We ran G0W0 from r²SCAN on Ca₅Ga₆O₁₄ (Cmc2₁) and found that its calculated excess of the least direct gap over the band gap by G0W0, before the exciton is 0.00 eV.
When Mg2Si5N8 (Cc) is calculated with r²SCAN+rVV10, the net moment is 0.00 μB per atom.
When ZrTa₂C₃ (Immm) is calculated with revTPSS, the volume is 11.6 Å³ per atom.
We ran r²SCAN+U on wolframite-type NiWO₄ and found that its largest atomic moment is 1.70 μB, its magnetisation is 0.00 T and its lead of parallel spins over the best other order is -8 meV per magnetic atom. When it is measured, the ordered moment is 2.25 μB (for Ni, by neutron diffraction, on a single crystal).
We ran r2SCAN on Pr₂Ni₃Ge₅(021) surface (Ibam) (treated as non-magnetic) and found that its work function is 4.01 eV.
We ran r2SCAN on CaRu₂Ga₃ (Cmcm) and found that its energy given off on taking up N2 is 3.13 eV per molecule and its mass that the first step takes up as N2 is 0.9 %.
When BaGa₂GeSe₆ (P1) is calculated with the Wannier-Mott model (on r²SCAN's masses and permittivity) (remark: by the Wannier-Mott model), the calculated binding energy of the exciton that the optical gap counts is 0.06 eV.
We ran the RPA on formation and cohesion (on r²SCAN's orbitals) on Mn₂Co₃Si (Cmmm) (remark: from α-Mn and ferromagnetic hcp Co) and found that its formation energy by the RPA is -0.224 eV per atom.
We ran r²SCAN+U on BaZnCoF₇ (P2₁/c) and found that its density is 5.04 g/cm³ and its energy above competing phases is 2 meV/atom.
We ran r²SCAN+rVV10 on CaThI6 (P-31c) and found that its energy of formation is -1.52 eV per atom.
When BaMgH₄ (Cmcm) is calculated with r2SCAN, the density is 3.40 g/cm³, the energy above competing phases is 5 meV/atom and the cohesive energy is 2.69 eV/atom.
When Hg4SiS6 (Cc) is calculated with r2SCAN (remark: the crystal is unstable), the energy to give off solid S is 0.44 eV per S atom.
We ran HSE06 on SrCaO2 (P4/mmm) and found that its calculated band gap is 4.94 eV.
When Mg₆VO₈ (Fm-3m) is calculated with r²SCAN+U, the calculated least direct gap is 1.11 eV.
We ran r²SCAN+rVV10 on YAsS (P4/nmm) and found that its net moment is 0.00 μB per atom.
When AgCuZnGeTe₄ (I-4) is calculated with r2SCAN, the volume is 28.9 Å³ per atom.
We ran HSE06 on Cs₂RuO₄ (Pnma) and found that its calculated least direct gap is 2.70 eV.
We ran r2SCAN on GeSi2Se6 (C2/c) and found that its bulk modulus is 23 GPa.
When InGaS₃ (Cmc2₁) (light: 405, lifetime: 1, gap: G0W0, bands: semilocal) is calculated with AMSET (on r²SCAN's bands), the mobility of electrons in the cell is 168.1 cm²/(V s) and the mobility of holes in the cell is 15.9 cm²/(V s).
When Li₆OsN₄ (P4₂/nmc) is calculated with PBEsol+DMFT at 600 K, paramagnetic, the instantaneous local moment by DMFT is 1.776 μB, the lasting local moment by DMFT is 0.87 μB and the paramagnet's gap by DMFT is 0.0 eV.
We ran r2SCAN on SrCuSn2 (Cmcm) and found that its bulk modulus is 55 GPa.
When MgFe₃O₅ (Cmcm) is calculated with r²SCAN+U, the net moment per magnetic atom with spins free to turn is 0.00 μB.
We ran PBEsol on LaNb₂Os₂ (I4/mmm) and found that its shear modulus is 38.9 GPa and its Young's modulus is 109 GPa.
We ran r2SCAN on ZrMnSi2 (Immm) and found that its energy of formation is -0.65 eV per atom.
We ran r2SCAN on FePt₂Be(101) surface (P4/mmm) and found that its surface energy is 2.14 J/m².
We ran r2SCAN on Mn2CoGe (I-4m2) and found that its calculated band gap is 0.00 eV.
We ran r2SCAN on Zr₂CuGeSi₃(021) surface (Cmcm) and found that its work function is 4.57 eV.
When Fe₃B₂ (P4/mbm) (treated as non-magnetic) is calculated with r2SCAN, the volume is 8.1 Å³ per atom.
We ran r2SCAN on monoclinic ZnP₂(210) surface and found that its surface energy is 0.70 J/m².
When NiMn₂S₄ (Imma) is calculated with r2SCAN, the volume is 17.6 Å³ per atom.
When Mn3Cu (Cmcm) is calculated with r2SCAN, the energy of formation is 0.00 eV per atom.
When Cu₂MgGeTe₄ (I-42m) is calculated with r2SCAN, the shear modulus is 22 GPa and the Young's modulus is 57 GPa.